Calculated properties

Te3Se8IO3 in P1, middle dopant pair
functional: GGA-PBEsol
closest separation of the I atom pair: 5.257 Å

CdSnP2 chalcopyrite, Sc dopant on a Cd site (ScCd), substitution level 1/8
functional: SOGGA
remark: doubtful: it includes the strain energy of another functional's geometry
ΔE_sub: -0.80 eV

tetragonal VIr, As dopant on a vanadium site (As_V), substitution level 1/16
functional: HSEsol
average DOS within approximately ±0.4 eV of the Fermi level: 0.567 states/eV per atom

LaY4As5(100) in C2/m, 11.9-Å-thick slab
functional: BLYP
remark: doubtful: it includes the strain energy of another functional's geometry
γ_surf: 1.39 J m⁻²

Cd2Zn3Se2Te3(010) in Cm, 8.6-Å-thick slab
functional: PBEsol+D3
ionisation energy: 5.38 eV

ZrMnRh2(110) in Fm-3m, 6.6-Å-thick slab
functional: r²SCAN
average DOS within approximately ±0.2 eV of the Fermi level: 0.556 states/eV per atom
spin polarization near EF: -20.67 %
maximum atom-resolved spin moment: 4.160 μ_B

Ta2MoGa2 in P4/mbm
functional: GGA-PBEsol
average DOS within approximately ±0.4 eV of the Fermi level: 0.376 states/eV per atom

In2Al4As3Sb3 in Cm
functional: HSE
formation energy per atom: -0.36 eV per atom

Rh4GaAl3 in P4/mmm, Ru dopant on a Rh site (RuRh), substitution level 1/16
functional: r²SCAN+SOC
remark: doubtful: it includes the strain energy of another functional's geometry
ΔE_sub: 0.28 eV

Sc4Te3Se3 in C2
functional: OFR2
directional harmonic mean hole mass ⟨1/mh*⟩⁻¹: 0.279 m_e

NaCl-type HgS
functional: WC
cell volume per atom: 20.4 Å3/atom
experimental value: HgS (F-43m): volume = 25.05 Å³/atom (diffraction)

Y6As2SbBi3 in P-1, neutral missing Y atom (VY) (next to 3 As and 3 Bi), 36-atom host supercell, chemical potentials taken from the elemental phases
functional: MS0
remark: doubtful: it includes the strain energy of another functional's geometry
formation energy E_f: 4.67 eV

tetragonal SrTiO3 in I4/mcm
functional: r²SCAN
cell volume per atom: 12.0 Å3/atom
experimental value: volume = 11.84 Å³/atom (diffraction)

Li2TiF6 in P-31m, neutral missing Li atom (VLi), 27-atom supercell
functional: HSE
calculated widest DOS gap near the Fermi level EF: 5.862 eV
calculated E_LUMO − E_HOMO: 0.000 eV
total spin magnetic moment of the cell: 1 μ_B
maximum atom-resolved spin moment: 0.167 μ_B

Y2Pd6Sb3 in P-62m
functional: GGA-PBEsol
second-order elastic constant C33: 156.3 GPa
second-order elastic constant C44: 35.09 GPa
ν_VRH: 0.395
longitudinal sound speed in the polycrystalline material: 4.021 km s⁻¹
S-wave velocity of the polycrystalline material: 1.672 km s⁻¹
Debye temperature from elastic constants: 207.7 K

NbWSSe3 in Pmn2_1, freestanding sheet, 1-layer slab
functional: LDA
calculated band gap: 0.00 eV

Na2In2SiS6 in Cc
functional: HSE
calculated widest DOS gap near the Fermi level EF: 3.483 eV
calculated E_LUMO − E_HOMO: 3.483 eV
experimental value: band gap = 3.27 eV (monoclinic)

Mo7Ni in Im-3m, neutral Mo vacancy (next to 8 Mo), 32-atom cell, Mo-rich
functional: r²SCAN+SOC
formation energy E_f: 2.93 eV

CoIn2, (101) thin film, ca. 8 Å thick, outermost cobalt exchanged for nickel
functional: GGA-PBEsol
work function Φ: 4.46 eV

MnNi4Ge in C2/m
functional: r²SCAN
magnetic moment: 0.78 μB per atom

InAlO3(11-20) in R3c, 5.1-Å-thick slab
functional: r²SCAN
γ_surf: 1.39 J m⁻²

TiCoGe(100) in Pnma, 9.2-Å-thick slab
functional: r²SCAN+rVV10
γ_surf: 2.50 J m⁻²

cubic SnO2 in Pa-3, Co dopant on a Sn site (CoSn), substitution level 1/8
functional: r²SCAN
unit-cell parameter a: 5.069 Å
average nearest-neighbor distance at the 6-coordinate dopant site: 2.009 Å
change in cell volume per atom: -1.882 %

Ga4Al2BP7 in R3m, neutral missing Ga atom (VGa) (site 3 of 4), 56-atom supercell
functional: r²SCAN
remark: doubtful: the moment doesn't fit the electron count, so bands are partly filled on this k-mesh
total spin magnetic moment of the cell: 1.219 μ_B
maximum atom-resolved spin moment: 0.367 μ_B